formula & symmetry & system & functional & result & expt. \\
\hline
W & Im-3m & Pb substituting for W, 1 in 54 & DFT-r2SCAN & lattice constant a 3.177 Å; mean distance from the doped site to its 8 nearest neighbours 2.833 Å; change in volume per atom 0.682 % & - \\
intermetallic La$_6$RuIr$_2$Rh & R3 & Zr atom occupying a La lattice site (site 2 of 2), 1 out of 18 & DFT-r2SCAN & lattice constant a 7.187 Å; lattice constant c 19.45 Å; mean distance from the doped site to its 4 nearest neighbours 2.681 Å; change in volume per atom -1.664 % & - \\
AgCuHgSnTe4 & I-4 & - & DFT-r2SCAN & lattice constant a 6.404 Å; lattice constant c 12.51 Å & - \\
calcium nitride (CaN$_6$) & Fddd & - & DFT-HSE06 & lattice constant a 5.922 Å; lattice constant b 11.09 Å; lattice constant c 11.47 Å & a = 5.954, b = 11.036, c = 11.331 Å (single crystal, single-crystal X-ray diffraction, on the paper's own axes) \\